formula  symmetry  case  expt.  functional  remark  result
Ni4Ti5P4  P-1, No. 2  -  -  BLYP  -  DOS within ~0.4 eV of E_F 0.703 states/eV per atom
K2BaTa3O9  P-3m1  Nb substituting for Ta (site 2 of 2), 1 in 6  -  HISS  -  DOS within ~0.4 eV of E_F 0.130 states/eV per atom
SnGaMg5  P4/mmm, No. 123  neutral Ga on the Sn site, supercell size: 28 atoms  -  r2SCAN  -  DOS within ~0.4 eV of E_F 0.269 states/eV per atom
NiYO3  Pnma, No. 62  -  NiYO3 (monoclinic distorted perovskite, insulating state, P21/c): ordered moment 1.4 μB (powder, for Ni)  LDA  -  DOS within ~0.4 eV of E_F 0.392 states/eV per atom; spin polarization near the Fermi level -6.66 %; largest on-site spin moment 0.405 μ_B
W2Ta5CN6  P3m1, No. 156  Nb atom occupying a Ta lattice site (site 3 of 5), 20% Nb-doped  -  BEEF-vdW  -  DOS within ~0.4 eV of E_F 0.307 states/eV per atom
Al3NiPtRh  P4mm, No. 99  -  -  LDA  -  DOS within ~0.4 eV of E_F 0.397 states/eV per atom
Zn4Ni3  P6_3/m, No. 176  Au atom occupying a Zn lattice site (next to 9 Ni and 3 Zn), 1 in every 16 substituted  -  r2SCAN+SOC  -  DOS within ~0.4 eV of E_F 0.581 states/eV per atom
rhombohedral B13C2  -  N atom occupying a B lattice site (next to 6 B), 1.92% N-doped  -  PBEsol  doubtful: the cell isn't fully relaxed  DOS within ~0.4 eV of E_F 0.148 states/eV per atom
AuBa2Te2F2  P-4m2, No. 115  neutral F vacancy (site 1 of 2), supercell size: 28 atoms  -  PBEsol  -  DOS within ~0.4 eV of E_F 0.413 states/eV per atom
Mn7Fe  Fm-3m  -  -  rMS-RPBEl  doubtful  DOS within ~0.4 eV of E_F 1.212 states/eV per atom; spin polarization near the Fermi level 6.78 %; largest on-site spin moment 2.130 μ_B
Ti5Ge2Si  Fmmm  Bi substituting for Si, 1 in 4  -  HSE06  -  DOS within ~0.4 eV of E_F 0.725 states/eV per atom
Ga8Ag3Y3  C2/m, No. 12  Zr atom occupying an Y lattice site (17-fold site), 1 in every 6 substituted  -  PBEsol  -  DOS within ~0.4 eV of E_F 0.340 states/eV per atom